Computed values

WC predicts that Ge₉Si₂Sn (#156) has a theoretical band gap of 0.00 eV.

DFT-HSE06 gives B4N3As (P3m1) (+2.4% biaxial strain in the (0001) plane) a theoretical band gap of 0.00 eV.

DFT-HSE06 predicts that GaAl3N4 (C2/m) (-1.5% biaxial strain in the (001) plane) has a theoretical band gap of 4.62 eV. In experiments on GaAl3N4 (alloy, P63mc), the band gap is 5.2 eV (film, doped, 295 K, photoluminescence).

DFT-HSE06 predicts that HfO₈Si₂Zr (#82) (biaxially strained by +1.2% in the (001) plane) has a theoretical band gap of 6.00 eV.

SOGGA11-X gives LaO2 (Immm) a theoretical band gap of 6.67 eV.

PBE0 predicts that Cd₃Hg₃S₅Se (#156) has a theoretical band gap of 1.30 eV.

AM05 gives CoNi2Cu3Zn3Al3 (Cmm2) a theoretical band gap of 0.00 eV.

DFT-r2SCAN predicts that AgGeSb (#186) has a theoretical band gap of 0.00 eV.

r2SCANh gives AgBr₅INa₂Y (#1) a theoretical band gap of 4.52 eV.

DFT-HSE06 gives CdSSe₃Te₂Zn₅ (#8) a theoretical band gap of 1.94 eV.

DFT (LDA) predicts that fluorite CdF₂ (#225) has a theoretical band gap of 2.94 eV. As measured, CdF2 (Fm-3m) has a band gap of 8.0 eV (cubic fluorite).

PBEsol+DMFT gives TiTaMo2Ge2 (P4mm) a theoretical band gap of 0.00 eV.

HSE03+SOC gives TiTaCr₄ intermetallic (#216) (+2% (110) biaxial strain, out-of-plane dimension fixed) a theoretical band gap of 0.00 eV.

rVV10 predicts that C2H3AgClN (P21/m) (at 3 GPa) has a theoretical band gap of 2.91 eV.

MS-PBEl gives MoOBr2I2 (C2/m) (+1.5% biaxial strain in the (001) plane) a theoretical band gap of 0.00 eV.

DFT-HSE06 gives the calcium antimonide CaSb₂ (#63) a theoretical band gap of 0.00 eV. In experiments on CaSb2 (P21/m), the band gap is 0 eV (a metal, no gap).